Zn5SSe4 in R3m by PBEsol+D3(BJ) → theoretical smallest valence-to-conduction band gap at the same k-point 1.379 eV [experiment: ZnS0.2Se0.8 (P63mc): band gap 2.84 eV (nanostructure, UV-vis absorption edge)]
zirconium titanium molybdenum silicide ZrTiMo$_2$Si$_4$ in Pm, no. 6 by PET-MAD-S 1.6 (machine-learned potential) (remark: doubtful: it relaxed to a cell whose proportions differ from the given one's by over 8%) → atomic volume 15.0 A^3/atom
CaRuGa2 in P4/mmm by HSE12+SOC (remark: without LO-TO splitting) → top zone-centre optical mode 238 cm^-1
CaAuAs in P-6m2, +4.5% uniaxial strain along [1-100] by r2SCAN → unit-cell edge length a 4.481 Å, length of lattice vector c 4.137 Å, mass density 7.475 g/cm^3, mean NN distance 2.754 Å, shortest Au–X distance (X in the first shell) 2.531 Å, longest Au bond length in the first coordination shell 2.551 Å
manganese iron silicide MnFe$_2$Si in Fm$\bar{3}$m, no. 225, biaxial ε$_∥$ = +0.8%, (110) plane by MVS → theoretical bandgap energy 0.00 eV
Ba$_2$N$_2$Br in C2/c, no. 15, under uniaxial strain of -0.8% in the [100] direction by r2SCAN (remark: without LO-TO splitting) → top zone-centre optical mode 1289 cm^-1
Nb$_2$Ta$_2$GeSi in P4mm, no. 99 by PET-OMat-S (machine-learned potential) → B$_0$ 184 GPa
trigonal RbScGeCl₆ in P312, (101̄0)-plane biaxial strain: -2.25% by HSE06 → theoretical smallest valence-to-conduction band gap at the same k-point 4.434 eV, energy relative to the unstrained structure 1.550 meV atom⁻¹, mean biaxial stress (tension positive) -0.353 GPa
hexagonal Sb2Te in P-3m1, +1% biaxial strain in the (0001) plane by HSE06+D3(BJ) → atomic volume 29.9 A^3/atom
potassium gallium telluride KGaTe$_2$ in I4/mcm, no. 140 by PBEsol → atomic volume 30.9 A^3/atom
Ba2MgCd3Ge4 in C222 by HISS → atomic volume 24.7 A^3/atom
Sc2CuPdAl2 in C2/m by SevenNet-0 (machine-learned potential) → G$_H$ 30.22 GPa, modulus of elasticity (Hill average) 82.71 GPa, ν$_{VRH}$ 0.368, speed of sound (longitudinal, polycrystalline) 5.313 km/s, polycrystalline shear wave velocity 2.425 km/s, Debye temperature (elastic) 317.1 K